Computed values

BeMgSe6Zn4 [#156] | PBEsol+U | volume per atom: 22 Å^3/atom
GePbTe4 [#97] | HSE06 hybrid DFT | volume per atom: 31 Å^3/atom
ZrCuGe2 [P4/nmm] | MACE-MPA-0 (machine-learned potential) | volume per atom: 17 Å^3/atom
ordered CaSe0.25Te0.75 [#65] | DFT (PBEsol) | volume per atom: 30 Å^3/atom
Y2AlSi2 [Immm] | DFT-LDA | volume per atom: 19 Å^3/atom; vs measured: volume = 20.17 Å³/atom (diffraction)
2H-gallium antimonide | PET-OMAD-S (machine-learned potential) | volume per atom: 28 Å^3/atom
C2STa4Zn [#187] | r2SCAN+SOC | volume per atom: 14 Å^3/atom
TiMoSi [P4/nmm] | DFT (PBEsol) | volume per atom: 15 Å^3/atom
Nb2TaZr [#225] | DFT (PBEsol) | volume per atom: 18 Å^3/atom
BaLaSi2Zn2 [#164] | LAK | volume per atom: 25 Å^3/atom
rock-salt hafnium carbide, biaxially strained by +2% in the (111) plane | DFT (PBEsol) | volume per atom: 13 Å^3/atom
Ca3La4O9 [#155] | r2SCAN meta-GGA | volume per atom: 18 Å^3/atom
RuScSi [#189] | SevenNet-l3i5 (machine-learned potential) | volume per atom: 15 Å^3/atom
ordered Sr0.25Ca0.75O [#221], biaxially strained by +3% in the (001) plane | PET-OMat-S (machine-learned potential) | volume per atom: 16 Å^3/atom
Ga2MgN4Sn [#121] | r2SCAN meta-GGA | volume per atom: 13 Å^3/atom
PbSi2 [#10] | DFT (PBEsol) | volume per atom: 26 Å^3/atom
InGa4P2As3 [R3m], at 4 GPa | r2SCAN meta-GGA | volume per atom: 22 Å^3/atom
Nb2Os [P-3m1] | HSE06 hybrid DFT | volume per atom: 16 Å^3/atom
CoHfNiZr [#38], biaxially strained by +2% in the (001) plane | HSE06 hybrid DFT | volume per atom: 16 Å^3/atom
GaSiO3 [P-31m] | MACE-MPA-0+D3(BJ) (machine-learned potential) | volume per atom: 12 Å^3/atom
Bi2PtZr6 [#189] | SevenNet-l3i5 (machine-learned potential) | volume per atom: 23 Å^3/atom
NbO6SnTa [#8] | r2SCAN meta-GGA | volume per atom: 15 Å^3/atom
Ca4Co [Pm-3m] | DFT (PBEsol) | volume per atom: 32 Å^3/atom
tetragonal palladium oxide [#131], +2% uniaxial deformation along [001] | LAK | volume per atom: 13 Å^3/atom; vs measured: unstrained PdO (P42/mmc): volume = 12.23 Å³/atom (diffraction)